Simulation summary

BF<sub>2</sub>O<sub>3</sub>RbZn<sub>2</sub> (No. 155)
functional: r²SCAN
harmonic average of the effective mass of holes over crystal directions: 2.030 m0

Li<sub>2</sub>NbO<sub>6</sub>Ta (No. 148), uniaxial [1-100] strain of +2%
functional: SCAN
remark: doubtful
average electron effective mass: 0.64 m0

AlCu (P-6m2), +1% uniaxial strain along [1-100]
functional: DFT-LDA
volume per atom: 13 Å³/atom
experiment: unstrained AlCu (C2/m): volume = 14.03 Å³/atom (diffraction)

Ge<sub>4</sub>N<sub>4</sub>OS (No. 8), uniaxial [010] strain of -2%
functional: SevenNet-0 (machine-learned potential)
strain energy: 2.354 meV per atom
uniaxial stress (tension positive): -2.486 GPa

Cu2O (Pn-3m)
functional: GGA-PBE
arithmetic mean of the Voigt and Reuss shear moduli: 8.06 GPa
Hill Young's modulus E<sub>H</sub>: 23.60 GPa
elastic tensor component C<sub>11</sub>: 122.9 GPa
elastic tensor component C<sub>12</sub>: 104.8 GPa
elastic tensor component C<sub>44</sub>: 7.46 GPa
experiment: shear modulus = 10.35 GPa (cuprite), Young's modulus = 30.12 GPa (cuprite), C11 = 116.5 GPa (pulse-echo), C12 = 105 GPa, C44 = 12.1 GPa (pulse-echo)

BaMg2P2 (P-3m1), +1.2% biaxial strain in the (10-10) plane
functional: AM05
strain energy: 2.423 meV per atom
average in-plane normal stress (+ tensile, − compressive): 1.316 GPa

C<sub>6</sub>Ta<sub>5</sub>Ti (No. 12)
functional: r²SCAN
volume per atom: 11 Å³/atom

SSe<sub>2</sub>SnTeTi, 2D form, under an in-plane biaxial strain of +1%
functional: PET-MAD-S 1.6+D3(BJ) (machine-learned potential)
strain energy: 1.768 meV per atom
avg. in-plane σ<sub>2D</sub> (tension > 0): 0.694 N/m